DFT results

Al₃Sb₂As [P3m1] by DFT-PBE -> θ_D^el 306.5 K, directional harmonic mean hole mass ⟨1/m_h*⟩⁻¹ 0.173 m_0
Ti2N2FBr, sheet, +0.5% biaxial strain in its plane by RPBE (remark: doubtful) -> valence band maximum below the vacuum level 6.34 eV
ZrTaNb₅N₇ [Cm] by MACE-MPA-0 (machine-learned potential) -> minimum optical phonon frequency ω_min at the Γ point (imaginary modes negative) 58.82 cm⁻¹
Mg₇Ti [Fm-3m] by EAM (force field) -> volume 21.7 Å³ per atom
ordered SrZr₀.₅Ti₀.₅O₃ [P4mm] by DFT (LDA) (remark: without LO-TO splitting) -> top zone-centre optical mode 807 cm⁻¹
ordered Ge₀.₂₅Si₀.₇₅ [C2/m], +1.5% uniaxial strain parallel to [100] by DFT-PBE -> total energy per atom referenced to zero strain 2.347 meV/atom, uniaxial stress (+ tensile, − compressive) 2.356 GPa
Pb3WO5BrCl [Cmcm], -1% biaxial strain in the (010) plane by PBEsol0 -> theoretical smallest direct gap 4.385 eV
MnPTe3 [C2] by DFT-r2SCAN (remark: doubtful: it includes the strain energy of another functional's geometry) -> enthalpy of formation -0.07 eV atom⁻¹
Hf₂ZrMoN₄ [P3m1], -1% isotropic strain within the (0001) plane by DFT-PBEsol -> volume 11.2 Å³ per atom
monoclinic Gd₂O₃ [C2/m], -2.4% isotropic strain within the (001) plane by DFT-PBEsol -> distance from Gd to its farthest first-shell neighbor 2.691 angstrom, (001) out-of-plane strain 1.634 %
h-ScN [P6₃/mmc] by PET-MAD-S 1.6 (machine-learned potential) -> incompressibility 155 GPa; vs experimental value: ScN (Fm-3m): bulk modulus 221 GPa (powder, synchrotron XRD in a diamond anvil cell to 53.9 GPa)
Mg4SnN4 [P-43m] by PET-OMAD-S (machine-learned potential) -> longitudinal wave speed c_L in a polycrystal 7.545 km/s, polycrystalline shear wave velocity 4.460 km/s, θ_D^el 623.7 K
ordered Sn₀.₂₅Si₀.₇₅ [P-4m2], +2.25% uniaxial strain parallel to [110] by revPBE -> minimum optical phonon frequency ω_min at the Γ point (imaginary modes negative) 102.1 cm⁻¹
Ca₂AgGe [Amm2] by LAK (remark: doubtful: it includes the strain energy of another functional's geometry) -> enthalpy of formation -0.34 eV atom⁻¹
cuprite (Cu₂O), +2.4% isotropic strain within the (111) plane by PW91 -> volume 13.4 Å³ per atom; vs experimental value: unstrained Cu2O (Pn-3m): volume 12.96 Å³/atom (diffraction)
Heusler LuCu2In [Fm-3m], at 10 GPa by PET-MAD-S 1.6 (machine-learned potential) (remark: without LO-TO splitting) -> top zone-centre optical mode 192 cm⁻¹
ordered Mg₀.₅Hg₀.₅S [P-4m2] by PET-OMat-S (machine-learned potential) -> modulus of rigidity (Hill average) 17.47 GPa, Hill-averaged Young's modulus 47.16 GPa, elastic stiffness coefficient c11 82.09 GPa, elastic stiffness coefficient c12 31.39 GPa, elastic stiffness coefficient c13 45.60 GPa, elastic stiffness coefficient c33 61.73 GPa
ScInAl2O6 [R3], -3% biaxial strain in the (0001) plane, other dimensions held by DFT-PBEsol (remark: doubtful) -> directional harmonic mean hole mass ⟨1/m_h*⟩⁻¹ 2.019 m_0
GdPr₃Co₈P₈ [P4/mmm] by PBE+U -> enthalpy of formation -0.98 eV atom⁻¹
4H-SiC, [0001] axis strained by +3%, remaining dimensions unchanged by DFT-r2SCAN (remark: without LO-TO splitting) -> top zone-centre optical mode 878 cm⁻¹; vs experimental value: unstrained SiC (3C (zinc blende), F-43m): highest zone-centre phonon 797.5 cm⁻¹ (292 K, FTIR reflectance)
AuCuSn₂ [P-3m1], +1.2% uniaxial strain parallel to [0001] by DFT-PBE -> N(E) within ~0.2 eV of E_F 0.325 states/eV per atom, average v_F 11.63 10⁵ m/s
ordered SnS₁.₅Se₀.₅, atomically thin sheet by DFT-HSE06 (remark: doubtful: the cells may differ in a second way, such as a distortion that only some of them made, so their differences needn't come from the stated change) -> valence band maximum below the vacuum level 7.04 eV
Ti₃VO₈ [Cmmm], starting from Cmmm polymorph 1 by DFT-r2SCAN (remark: doubtful: it includes the strain energy of another functional's geometry) -> enthalpy of formation -3.16 eV atom⁻¹
ZrMoN₂ [R-3m], [1-100] axis strained by +4.5%, remaining dimensions unchanged by DFT-PBE -> average nearest-neighbor distance ⟨d_NN⟩ 2.247 angstrom, minimum first-shell distance around Zr 2.254 angstrom, distance from Zr to its farthest first-shell neighbor 2.307 angstrom
BiAlO₃ [R3m] by MACE-MPA-0 (machine-learned potential) -> volume 11.7 Å³ per atom
ordered Ta₀.₅Nb₀.₅N [Imm2] by PET-MAD-S 1.6+D3(BJ) (machine-learned potential) -> enthalpy of formation -1.40 eV atom⁻¹
B2 NaCl [Pm-3m] by DFT-PBE -> volume 21.4 Å³ per atom; vs experimental value: NaCl (Fm-3m): volume 22.42 Å³/atom (295 K, diffraction)
Zr3C2N [P-31m] by PET-OMat-S (machine-learned potential) (remark: without LO-TO splitting) -> top zone-centre optical mode 663 cm⁻¹
InAlPAs [P3m1], -0.8% biaxial strain in the (0001) plane by PBE+D2 -> theoretical energy band gap 0.61 eV
ordered In₀.₂₅Ga₀.₇₅As [Cm] by revPBE -> theoretical energy band gap 0.00 eV; vs experimental value: In0.25Ga0.75As (alloy, F-43m): band gap 1.18 eV (film, strained on GaAs, optical measurement)
ZnCdSeTe [Pmm2], +2% uniaxial strain along [010], other dimensions held by GLLB-SC -> m_e* 0.09 m_0
Zr₃Al₃C₅ [P6₃/mmc] by DFT-PBEsol -> length of lattice vector a 3.334 angstrom, c-axis lattice parameter 27.46 angstrom, density 5.209 g/cc, average nearest-neighbor distance ⟨d_NN⟩ 2.137 angstrom; vs experimental value: a = 3.347, c = 27.642 Å (powder, X-ray diffraction), density 5.02 g/cm³ (ceramic)